First-principles data

Within r2SCAN, NiPdCoSi₆ (Imm2) (-1.6% uniaxial strain parallel to [010]) is found to have a mean atomic volume of 13.6 A^3/atom. BaTiO3 (Pm) was studied in PBE+U, where its mean atomic volume equals 13.4 A^3/atom. In experiments on BaTiO3 (R3m), the volume is 12.83 Å³/atom (diffraction). rock-salt ScSb (Fm3̄m) (-1% uniaxial strain parallel to [001]) was studied in LDA, where its mean atomic volume equals 23.6 A^3/atom. Experimentally, unstrained ScSb (Fm-3m) has a volume of 25.05 Å³/atom (diffraction). Within r2SCAN, WVTaN₃ (Amm2) (under uniaxial strain of +2.4% in the [001] direction, other dimensions fixed) is found to have an average nearest-neighbor distance of 2.172 angstrom, a shortest Ta–neighbor distance in the first coordination shell of 2.181 angstrom and a distance from Ta to its farthest first-shell neighbor of 2.202 angstrom. cubic BaZrO3 (Pm-3m) (+0.75% uniaxial strain along [001]) was studied in PET-OMat-S (machine-learned potential), where its strain energy equals 0.642 meV/atom and its σ (uniaxial, tension positive) equals 1.794 GPa. Ni₃Pd₃GeSi₂ (P6̄) (pressurized to 16 GPa) was studied in PBEsol, where its a-axis length equals 6.020 angstrom, its unit cell dimension c equals 3.378 angstrom, its density ρ equals 9.775 g/cm^3, its average nearest-neighbor distance equals 2.319 angstrom, its shortest Ni–neighbor distance in the first coordination shell equals 2.264 angstrom and its distance from Ni to its farthest first-shell neighbor equals 2.303 angstrom. Ca3BN2Br3 (R32) (+2% biaxial strain in the (0001) plane) was studied in PET-MAD-S 1.6 (machine-learned potential), where its strain energy equals 2.726 meV/atom and its mean in-plane stress (negative in compression) equals 0.844 GPa. Within HSEsol, a sheet of GeSb2Se4 (-1% uniaxial strain in its plane, at right angles to a shortest lattice vector) is found to have a calculated direct band gap of 0.616 eV. Within SevenNet-l3i5 (machine-learned potential), SnZnAgMg (F4̄3m) is found to have an E_f of -0.03 eV/atom. Within PBEsol, MoSb2 (Pnnm) (-1.6% biaxial strain in the (001) plane) is found to have an electronic density of states near the Fermi level (within about 0.2 eV) of 0.729 states/eV per atom, a strain energy of 9.102 meV/atom and a mean in-plane stress (negative in compression) of -4.059 GPa. Within r²SCAN+D3(BJ)+SOC, Nb₂ZrSnS₈ (P3m1) (-1.6% isotropic strain within the (0001) plane) is found to have an electronic density of states near the Fermi level (within about 0.4 eV) of 0.309 states/eV per atom. CuCr4VS8 (F-43m) (+3% biaxial strain in the (001) plane, other dimensions held) was studied in MACE-MPA-0 (machine-learned potential) (remark: not the ground state), where its strain energy equals 17.18 meV/atom and its mean in-plane stress (negative in compression) equals 4.856 GPa.